DFT results

Compound & Space group & System & Theory & Result & experiment \\
\hline
full-Heusler GaHfPd2 & - & - & r2SCAN+D4 & average volume per atom 16.1 A^3/atom & - \\
NaCl-type CaSe & - & - & revPBE+D3 & ΔEf -2.13 eV/atom & formation enthalpy -88 kcal/mol (298 K) \\
AlHfAu2 & Fm-3m & - & HSE06+D3 & average volume per atom 17.1 A^3/atom & - \\
rock-salt AgBr & Fm-3m & - & vdW-DF3-opt2 & C33 73.7 GPa; C44 6.6 GPa; C66 6.6 GPa & C44 7.2 GPa (rock-salt, single crystal, 300 K) \\
BaIrO3 & Pm-3m & - & LAK & ΔEf -1.75 eV/atom & - \\
NiLaO2 & P4/mmm & - & vdW-DF-cx & B0 163 GPa & - \\
C & Fd-3m & - & rev-vdW-DF2 & zone-centre transverse optical phonon frequency 1296 1/cm; ωLO(q → 0) 1296 1/cm & zone-centre TO phonon 1332 cm⁻¹ (diamond, first-order Raman shift), zone-centre LO phonon 1332 cm⁻¹ (diamond) \\
MnHoO3 & P6_3cm & - & LDA & ΔEf -2.93 eV/atom & - \\
Sn2RbBr5 & I4/mcm & - & vdW-DF-cx & ΔEf -1.07 eV/atom & - \\
alpha-Cr2O3 & - & - & r2SCAN+D4, with HSE06's ε∞ & static εr 10.2 & static permittivity 11.8 \\
Magnéli phase V4O7 & - & - & vdW-DF2 & ΔEf -2.67 eV/atom & formation enthalpy -631 kcal/mol (298 K) \\
c-BN & - & - & revTPSS & calculated band gap 4.35 eV & band gap 6.1 eV (cubic) \\
cubic Rb2TeBr6 & - & - & revPBE & ΔEf -1.05 eV/atom & - \\
D023 Al3Zr & I4/mmm & - & PET-MAD (a learned potential that was trained on r2SCAN), at its own relaxed structure and not DFT's & average volume per atom 17.3 A^3/atom & volume 17.34 Å³/atom (diffraction) \\
CsCl-type PdLu & Pm-3m & - & rVV10 & magnetic moment 0.00 μ_B/atom & - \\
B3 AlAs & - & on the r2SCAN structure & r2SCANh & calculated smallest valence-to-conduction band separation at the same k-point 3.11 eV & smallest direct gap 2.95 eV (cubic) \\
HfAu2 & I4/mmm & - & HSE06 & lattice constant a 3.551 angstrom; unit cell dimension c 8.745 angstrom & a = 3.527, c = 8.663 Å (MoSi2 type) \\
Ti2Ga & P63/mmc & - & vdW-DF3-opt2 & lattice constant a 4.498 angstrom; unit cell dimension c 5.404 angstrom & a = 4.51 Å (NiAs type) \\
orthorhombic YF3 & Pnma & - & SCAN & ΔEf -4.51 eV/atom & formation enthalpy -1718 kJ/mol (at 298 K) \\
KB6 & Pm-3m & - & PBEsol & ΔEf -0.01 eV/atom & - \\
reedmergnerite (NaSi3BO8) & - & - & rVV10, Reuss's bound, as under hydrostatic pressure & B0 72 GPa & bulk modulus 69.8 GPa (triclinic feldspar, B ordered in T1o, single crystal, 300 K, high-pressure single-crystal X-ray diffraction) \\
montebrasite (LiAlPO5H) & - & - & revPBE & static εr 7.8 & - \\
kesterite ZnCu2GeSe4 & - & - & OFR2 & average volume per atom 21.3 A^3/atom & ZnCu2GeSe4 (I-42m): volume 21.73 Å³/atom (diffraction) \\
bismuthinite (Bi2S3) & Pnma & on the r2SCAN+rVV10 structure & diffusion Monte Carlo & cohesive energy 3.06 eV/atom & cohesive energy 2.89 eV per atom (heats of formation) \\